Calculated properties

Task: estimate the PBE+rVV10L result for the (100) surface of ZrCuSiP (P4/nmm) (5.3 Å film).
Answer: calculated E_gap 0.0 eV

Task: estimate the HSEsol result for the (100) face of TiBrCl (P4/nmm) (11.5 Å film).
Answer: calculated E_gap 2.8 eV

Q: What does r2SCAN+D3(BJ) give for a sheet of ScSbSeTe2 (R3m) (2 layers)?
A: The calculated E_gap is 0.4 eV.

Task: estimate the GGA-PBE result for the (001) face of Nb₂Ti₃N₅ (Immm) (7.6 Å film).
Answer: calculated E_gap 0.0 eV

Q: What does GGA-PBEsol give for Mg2ZnHgSTe3 (Pmm2)?
A: The calculated E_gap is 0.5 eV.

Task: estimate the GGA-PBEsol result for the (110) face of zinc-blende SiGe (5.9 Å film, hydrogen-capped).
Answer: calculated E_gap 1.4 eV
Measurements on Si0.5Ge0.5 (alloy, amorphous) find an optical gap of 1.45 eV (film, hydrogenated a-Si,Ge:H, about 50 at.% Ge, glow discharge, Tauc plot).

Q: What does HSE06@PBE give for GeSn₃Si₂N₈ (Pm)?
A: The calculated E_gap is 2.7 eV.

Q: What does PBE0@PBE give for a 2D sheet of 1T-SnS₂ (3 layers)?
A: The calculated E_gap is 3.0 eV.
As measured, SnS2 (P-3m1) has a band gap of 2.27 eV (monolayer).

Task: estimate the LAK result for the (112̄0) face of NaNCO (R3m) (3.5 Å film).
Answer: calculated E_gap 5.4 eV

Task: estimate the HSE06@PBE result for Al₂Ga₃P₄As (Imm2).
Answer: calculated E_gap 2.1 eV

Task: estimate the HSE06@PBE result for the (100) face of GeZrO₄ (Cmmm) (9.9 Å film).
Answer: calculated E_gap 2.2 eV

Task: estimate the HSE result for half-Heusler CoTiSb (F4̄3m).
Answer: calculated E_gap 1.4 eV

Q: What does HSE give for ZnMgSiO₄ (Imma)?
A: The calculated E_gap is 5.2 eV.

Task: estimate the rev-vdW-DF2 result for a sheet of orthorhombic GeS (Pnma) (1 layer).
Answer: calculated E_gap 1.6 eV
Measurements on GeS (Pnma) find a band gap of 1.6 eV (nanostructure, 60 layers, absorption edge).

Task: estimate the MS2 result for ReO3-type AlF₃.
Answer: calculated E_gap 8.3 eV
Experimentally, AlF3 (R-3c) has a band gap of 11.0 eV (approximate value).

Task: estimate the HSE result for the (100) face of perovskite ScGdO₃ (11.5 Å film).
Answer: calculated E_gap 4.6 eV